{"compound": "Sr2Ge", "space_group": "Fm-3m", "system": "-0.5% uniaxial strain along [111]", "method": "PBEsol", "energy difference ΔE with respect to the unstrained lattice [meV per atom]": 0.098, "σ (uniaxial, tension positive) [GPa]": -0.173}
{"compound": "Ga2Al4P3Sb3", "space_group": "P-4m2", "method": "AM05", "E_form [eV atom⁻¹]": -0.22}
{"compound": "monoclinic InAl2NP2", "space_group": "Cm, #8", "method": "r2SCAN", "crystal density [g/cm^3]": 3.762, "average nearest-neighbor distance [Å]": 2.124, "unit cell dimension a [Å]": 12.37, "lattice constant b [Å]": 3.659, "lattice constant c [Å]": 5.207, "conventional unit-cell parameter β [deg]": 113.6}
{"compound": "Cd2Mg2SSe3", "space_group": "Amm2", "method": "PET-MAD-S 1.6 (machine-learned potential)", "remark": "without LO-TO splitting", "highest optical phonon frequency at Γ [cm-1]": 316}
{"compound": "hexagonal TiReSi", "space_group": "P-62m, #189", "method": "BEEF-vdW", "density of states within about 0.2 eV of the Fermi energy [states/eV per atom]": 0.270}
{"compound": "tetragonal Ca2Ag", "space_group": "I4/mcm, #140", "method": "vdW-DF3-opt1", "density of states within about 0.2 eV of the Fermi energy [states/eV per atom]": 0.780}
{"compound": "monoclinic Hf2ZrZn3Al6", "space_group": "C2/m, #12", "method": "PET-MAD-S 1.6 (machine-learned potential)", "G_Hill [GPa]": 74.68, "Young's modulus (Voigt–Reuss–Hill average) [GPa]": 179.7, "Γ-point frequency of the computational cell's topmost phonon branch [cm-1]": 358.6, "mixing enthalpy with respect to P4/mmm HfZnAl2 and P4/mmm ZrZnAl2 [meV per atom]": -0.859, "Poisson's ratio (Voigt–Reuss–Hill average)": 0.203, "longitudinal wave velocity of the polycrystalline aggregate [km/s]": 5.426}
{"compound": "rhombohedral Zr3ON", "space_group": "R-3, #148", "method": "r2SCAN+SOC", "volume per atom [Å³/atom]": 14.4}
{"compound": "trigonal AlPbO3", "space_group": "P-31m, #162", "system": "uniaxially strained by -1% along [11-20]", "method": "HSE06", "volume per atom [Å³/atom]": 14.6}
{"compound": "tetragonal ZrZnIn2", "space_group": "P4/mmm, #123", "system": "at 1.5 GPa", "method": "r2SCAN", "density of states within about 0.2 eV of the Fermi energy [states/eV per atom]": 0.234, "average band velocity magnitude at E_F [10⁵ m/s]": 9.048}
{"compound": "hexagonal K2AgCuTe2", "space_group": "P-6m2, #187", "method": "PBEsol+D3(BJ)", "remark": "doubtful: it relaxed to a cell whose proportions differ from the given one's by over 8%", "volume per atom [Å³/atom]": 26.8}
{"compound": "chalcopyrite CuInS2", "space_group": "I-42d", "system": "at 1.5 GPa", "method": "PBEsol", "lowest optical phonon frequency at Γ (imaginary shown as negative) [cm-1]": 69.33}
{"compound": "chalcopyrite cadmium tin diarsenide", "space_group": "I-42d, #122", "system": "uniaxially strained by +2% along [110]", "method": "HISS", "calculated VBM–CBM gap [eV]": 0.56, "observed": "unstrained CdSnAs2 (I-42d): band gap 0.26 eV"}
{"compound": "ilmenite zinc tin trioxide", "method": "TM", "calculated VBM–CBM gap [eV]": 1.73, "observed": "optical gap 3.7 eV (at an unstated temperature, by optical absorption)"}
{"compound": "triclinic BaCaGa", "space_group": "P-1, #2", "method": "HSE06", "volume per atom [Å³/atom]": 36.6}
{"compound": "tetragonal Sn7Sb", "space_group": "I-42m, #121", "method": "LDA", "E_form [eV atom⁻¹]": 0.06}
{"compound": "tetragonal LaCo2GeP", "space_group": "I4mm, #107", "method": "OFR2", "density of states within about 0.2 eV of the Fermi energy [states/eV per atom]": 0.579, "spin polarization near E_F [%]": 10.66, "maximum site-projected spin moment [μ_B]": 0.739}
{"compound": "rhombohedral YCd2AsO6", "space_group": "R3, #146", "method": "SevenNet-0 (machine-learned potential)", "E_form [eV atom⁻¹]": -1.77}
{"compound": "rhombohedral SrIn2P2", "space_group": "R-3m, #166", "method": "PBEsol", "G_Hill [GPa]": 35.20, "Young's modulus (Voigt–Reuss–Hill average) [GPa]": 87.33, "stiffness matrix element C11 [GPa]": 110.9, "stiffness matrix element C12 [GPa]": 25.90, "stiffness matrix element C13 [GPa]": 31.98}
{"compound": "tetragonal PtAl4", "space_group": "I4/mmm, #139", "method": "PBEsol", "E_form [eV atom⁻¹]": -0.39}
{"compound": "tetragonal hafnium monosulfide", "space_group": "I4_1md, #109", "system": "-3% (001) biaxial strain", "method": "HISS", "energy difference ΔE with respect to the unstrained lattice [meV per atom]": 35.80, "mean biaxial stress (tension positive) [GPa]": -11.73}
{"compound": "trigonal ordered Na0.5Li0.5BeBi", "space_group": "P-3m1, #164", "method": "PBEsol", "crystal density [g/cm^3]": 6.207, "average nearest-neighbor distance [Å]": 2.714, "unit cell dimension a [Å]": 4.241, "lattice constant c [Å]": 8.002, "avg. NN distance at the Bi site (3 neighbors) [Å]": 2.592}
{"compound": "rhombohedral ordered Mg0.4Cd0.2Hg0.4Te", "space_group": "R3m, #160", "method": "r2SCAN", "electron effective mass [m_0]": 0.06}
{"compound": "rhombohedral ordered In0.75Ga0.25As0.75Sb0.25", "space_group": "R3m, #160", "method": "B1WC", "calculated direct band gap [eV]": 0.269}
{"compound": "kotulskite (palladium monotelluride)", "space_group": "P6_3/mmc, #194", "system": "-2.4% (10-10) biaxial strain", "method": "PBEsol", "room-temperature resistivity [μΩ cm]": 21.5, "observed": "unstrained PdTe (NiAs-type hexagonal, P63/mmc): resistivity 61.7 μΩ cm (single crystal, 300 K, four-probe resistivity)"}
{"compound": "monoclinic Sc3Se2P2", "space_group": "C2/m, #12", "method": "SevenNet-l3i5 (machine-learned potential)", "lowest optical phonon frequency at Γ (imaginary shown as negative) [cm-1]": 89.57}
{"compound": "tetragonal ZrNiSi", "space_group": "I4/mmm, #139", "method": "HSEsol+SOC", "calculated VBM–CBM gap [eV]": 0.00}
{"compound": "rhombohedral LiYOSe", "space_group": "R3m, #160", "method": "DD-r2SCANH", "calculated direct band gap [eV]": 3.753}
{"compound": "ilmenite-type calcium metastannate", "method": "DD-RSH-CAM", "calculated direct band gap [eV]": 6.672}
{"compound": "DyFe2O6", "space_group": "P-31m", "method": "PBEsol+SOC", "net magnetic moment μ [μ_B/atom]": 0.03}
{"compound": "zinc monoselenide", "system": "+3% [001] uniaxial strain, lateral dimensions fixed", "method": "LDA", "lowest optical phonon frequency at Γ (imaginary shown as negative) [cm-1]": 206.9}
{"compound": "orthorhombic ordered Ba0.5Sr0.5LaPt4", "space_group": "Immm, #71", "system": "at the lattice parameters of BaSrLa2Au8", "method": "PBEsol", "density of states within about 0.4 eV of the Fermi energy [states/eV per atom]": 0.602}